A neutral Sb-on-Pd antisite defect (Sb(Pd)) (4-fold site) in LaPd2Sb2 (P4/nmm, no. 129) (30-atom cell, from the pure elements) was studied in r²SCAN (remark: doubtful: it includes the strain energy of another functional's geometry), where its ΔEf equals 2.79 eV. A neutral B interstitial in WC-type NbN (P-6m2) (36-atom cell, N-rich) was studied in PET-MAD-S 1.6 (machine-learned potential), where its ΔEf equals 3.85 eV. A neutral Si vacancy (V(Si)) (site 3 of 4) in ordered Si0.5Ge0.375Sn0.125 (Pmm2, no. 25) (32-atom cell, from the pure elements) was studied in PET-MAD-S 1.6 (machine-learned potential), where its ΔEf equals 3.20 eV. A neutral Bi vacancy (site 1 of 2) in GeBi2Se2Te2 (R3m) (28-atom cell, from the pure elements) was studied in PET-OMat-S (machine-learned potential) (remark: doubtful: it includes the strain energy of another functional's geometry), where its ΔEf equals 1.48 eV. A neutral In-on-Sb antisite defect (In(Sb)) in ordered InAs0.5Sb0.5 (P3m1, no. 156) (under +1% of biaxial strain in the (0001) plane, 36-atom cell, from the pure elements) was studied in PBE (remark: doubtful), where its ΔEf equals 1.19 eV. Within LAK, neutral interstitial H (H(i)) in ordered Hf0.5Ti0.5O2 (P-421m, no. 113) (24-atom cell, from the pure elements) (remark: doubtful: it includes the strain energy of another functional's geometry) is found to have a ΔEf of 0.79 eV. A neutral P vacancy (V(P)) (site 1 of 2) in ordered AlP0.75As0.25 (Amm2, no. 38) (32-atom cell, from the pure elements) was studied in SevenNet-l3i5 (machine-learned potential), where its ΔEf equals 3.90 eV. A neutral Te vacancy (next to 3 Cd and 1 Zn) in CdZnTe2 (R3m) (28-atom cell, from the pure elements) was studied in LDA (remark: doubtful: it includes the strain energy of another functional's geometry), where its ΔEf equals 2.74 eV. A neutral Zr-on-Co antisite in ZrCoBi (F-43m) (24-atom cell, from the pure elements) was studied in PBE (remark: doubtful), where its ΔEf equals 5.21 eV. Within LDA, a neutral Rb vacancy in KRbSn2O3 (R-3m) (28-atom cell, from the pure elements) is found to have a ΔEf of 3.06 eV. Within PET-MAD-S 1.6 (machine-learned potential), a neutral Sb vacancy in a sheet of BiSbSe3 (35-atom cell, from the pure elements) is found to have a ΔEf of 1.79 eV. Within PBE, a neutral H vacancy (site 1 of 2) in a sheet of CaH4CdO4 (20-atom cell, from the pure elements) is found to have a ΔEf of 2.87 eV. Within PBEsol, a neutral Ge vacancy (V(Ge)) in ordered Sn0.5Ge0.5O2 (Cmmm, no. 65) (24-atom cell, from the pure elements) (remark: doubtful: it includes the strain energy of another functional's geometry) is found to have a ΔEf of 11.56 eV. Within PBEsol, a neutral S vacancy (V(S)) (next to 3 Co and 1 Nb) in NbCo2SbS2 (Pmn21, no. 31) (24-atom cell, from the pure elements) is found to have a ΔEf of 2.74 eV. Within PBE, a neutral Ge vacancy (V(Ge)) (next to 4 Si) in SnSi2Ge3 (P3m1, no. 156) (24-atom cell, from the pure elements) is found to have a ΔEf of 2.36 eV. The neutral vacancy (V(Pd)) in face-centered cubic Pd (27-atom cell, from the pure elements) was studied in PBEsol (remark: doubtful: it includes the strain energy of another functional's geometry), where its ΔEf equals 1.81 eV. In the lab, Pd (Fm-3m) shows a vacancy formation energy of 1.85 eV (by positron annihilation). A neutral Mg vacancy (V(Mg)) (site 2 of 2) in ordered Mg0.6Zn0.4O (R-3m, no. 166) (40-atom cell, from the pure elements) was studied in PBEsol, where its ΔEf equals 8.15 eV. A neutral Si vacancy (V(Si)) (next to 4 Ge) in Ge2Si (P-1, no. 2) (24-atom cell, Ge-rich) was studied in rSCAN (remark: doubtful: it includes the strain energy of another functional's geometry), where its ΔEf equals 2.51 eV. A neutral Sn vacancy (V(Sn)) (site 2 of 6) in AuCuSn2 (P3m1, no. 156) (36-atom cell, from the pure elements) was studied in PBE+D3(BJ) (remark: doubtful: it includes the strain energy of another functional's geometry), where its ΔEf equals 1.57 eV. Within PET-OMAD-S (machine-learned potential), a neutral S-on-Se antisite defect (S(Se)) in ordered CdS0.5Se0.5 (R3m, no. 160) (28-atom cell, from the pure elements) is found to have a ΔEf of -0.15 eV. Within PBEsol, a neutral Si-on-Ti antisite defect (Si(Ti)) (site 1 of 2) in ordered Zr0.25Ti0.75Si2 (C222, no. 21) (24-atom cell, from the pure elements) is found to have a ΔEf of 3.93 eV. A neutral Ag vacancy (V(Ag)) in Li2AgSn (Fm-3m, no. 225) (32-atom cell, from the pure elements) was studied in LAK (remark: doubtful: it includes the strain energy of another functional's geometry), where its ΔEf equals 0.52 eV. Within MACE-MPA-0+D3(BJ) (machine-learned potential), a neutral In vacancy (site 4 of 5) in In5P3Sb2 (Cm) (30-atom cell, from the pure elements) is found to have a ΔEf of 1.44 eV. A neutral As-on-P antisite defect (As(P)) in ordered GaP0.25As0.75 (Pmm2, no. 25) (32-atom cell, from the pure elements) was studied in r²SCAN (remark: doubtful: it includes the strain energy of another functional's geometry), where its ΔEf equals 0.11 eV. Within rVV10, neutral interstitial O (O(i)) in TaWSSe3 (P3m1, no. 156) (24-atom cell, from the pure elements) is found to have a ΔEf of -1.37 eV. A neutral Ga vacancy (V(Ga)) (site 1 of 4) in InGa2Se3 (P3m1, no. 156) (36-atom cell, from the pure elements) was studied in PBE+D3(BJ), where its ΔEf equals 2.67 eV. A neutral Si vacancy (V(Si)) (site 1 of 2) in ordered Ge0.5Si2.5N4 (I-4, no. 82) (28-atom cell, from the pure elements) was studied in PBEsol (remark: doubtful: it includes the strain energy of another functional's geometry), where its ΔEf equals 10.51 eV. Within PET-MAD-S 1.6 (machine-learned potential), a neutral Al interstitial in Mg3Al2N4 (C2/c) (36-atom cell, from the pure elements) is found to have a ΔEf of 5.63 eV. Within r²SCAN, a neutral Fe-on-Ti antisite defect (Fe(Ti)) in TiFeB2 (Pmn21, no. 31) (32-atom cell, from the pure elements) (remark: not the ground state; doubtful: it includes the strain energy of another functional's geometry) is found to have a ΔEf of 1.64 eV. Within MACE-MPA-0 (machine-learned potential), neutral interstitial O (O(i)) in ordered Sn0.25Si0.25Ge0.5 (P-4m2, no. 115) (32-atom cell, from the pure elements) is found to have a ΔEf of -2.37 eV. Within PBE+D3(BJ), a neutral V vacancy in MoVS2Se2 (P-6m2) (24-atom cell, from the pure elements) is found to have a ΔEf of 5.40 eV. A neutral O vacancy (V(O)) in GaSc3O6 (R-3, no. 148) (40-atom cell, from the pure elements) was studied in r²SCAN, where its ΔEf equals 6.07 eV.